Compound, Symmetry, System, Theory, Remark, Result, measured
Ga1 P1, -, under uniaxial strain of +1% in the [110] direction, r2SCAN, -, V/N 20.3 Å³/atom, unstrained Ga1 P1 (F-43m): volume 20.24 Å³/atom (diffraction)
Ga1 Sb1 Se2 Te1, "R3m, no. 160", -, PBE+D3(BJ), -, lattice constant a 4.001 Å; cell length c 27.73 Å; ρ 6.184 g/cc; average nearest-neighbor distance 2.764 Å, -
Al2 Bi1 O6 Sc1, "R3, no. 146", under uniaxial strain of -0.8% in the [0001] direction, mBJ, -, calculated bandgap energy 3.90 eV, -
In1 O4 Sc1 Zn1, "R3m, no. 160", "biaxial ε∥ = +1%, (0001) plane", PBEsol, -, total (electronic + ionic) dielectric constant 13.9, -
Ge2 N4 Si1, "Cc, no. 9", pressure: 8 GPa, PBEsol, -, distance from Ge to its farthest first-shell neighbor 1.854 Å; ΔV/V0 -3.440 %, -
Al1 Ga1 In1 P3, "P3m1, no. 156", "biaxial ε∥ = +1.5%, (11-20) plane", PBEsol, -, lattice constant a 3.990 Å; cell length c 19.70 Å; ρ 3.768 g/cc; average nearest-neighbor distance 2.403 Å; minimum first-shell distance around Ga 2.369 Å; distance from Ga to its farthest first-shell neighbor 2.431 Å, -
Cd1 Se2 Sn1, "P4/mmm, no. 123", under uniaxial strain of -2.4% in the [001] direction, PET-OMAD-S (machine-learned potential), -, strain energy 5.492 meV/atom; uniaxial stress σ (positive in tension) -3.120 GPa, -
Ca2 Cr1 O4, "I4/mmm, no. 139", "biaxial ε∥ = +1.5%, (001) plane", PBEsol, -, "near-Fermi-level density of states (DOS, window half-width ≈ 0.2 eV) 0.400 states/eV per atom; spin polarization around the Fermi energy 94.11 %; maximum atom-resolved spin moment 1.715 Bohr magnetons", -
HfZr2N3, Cmmm, -, PBE, doubtful: it includes the strain energy of another functional's geometry, E − E(Cmcm ordering) 2.912 meV/atom, -
Mg2 S3 Se1 Zn2, "P3m1, no. 156", -, HSE06@PBE, -, calculated smallest direct gap 3.029 eV, -
Au4 In1 Sn1, "C2, no. 5", "biaxial ε∥ = +0.8%, (001) plane", PBEsol, -, "near-Fermi-level density of states (DOS, window half-width ≈ 0.2 eV) 0.319 states/eV per atom; strain energy 1.184 meV/atom; average in-plane stress (tensile positive) 1.153 GPa", -
orthorhombic GeSe, -, "uniaxial strain ∥ [001]: +1.5%, transverse dimensions constant", rev-vdW-DF2, -, effective mass of electrons 0.25 mₑ, -
CdZnSeTe, Pmm2, -2% biaxial strain in the (001) plane, LDA, -, V/N 26.3 Å³/atom, -
TiFeO3, R3c, -, LDA, not the ground state, V/N 9.8 Å³/atom, TiFeO3 (R-3): volume 10.53 Å³/atom (diffraction)
C2 Mo3 Si1, "P63/mmc, no. 194", -, PW91, doubtful: it includes the strain energy of another functional's geometry, E_form -0.05 eV/atom, -
tetragonal MgF2, -, -, PBE+U, -, V/N 11.6 Å³/atom, volume 10.88 Å³/atom (diffraction)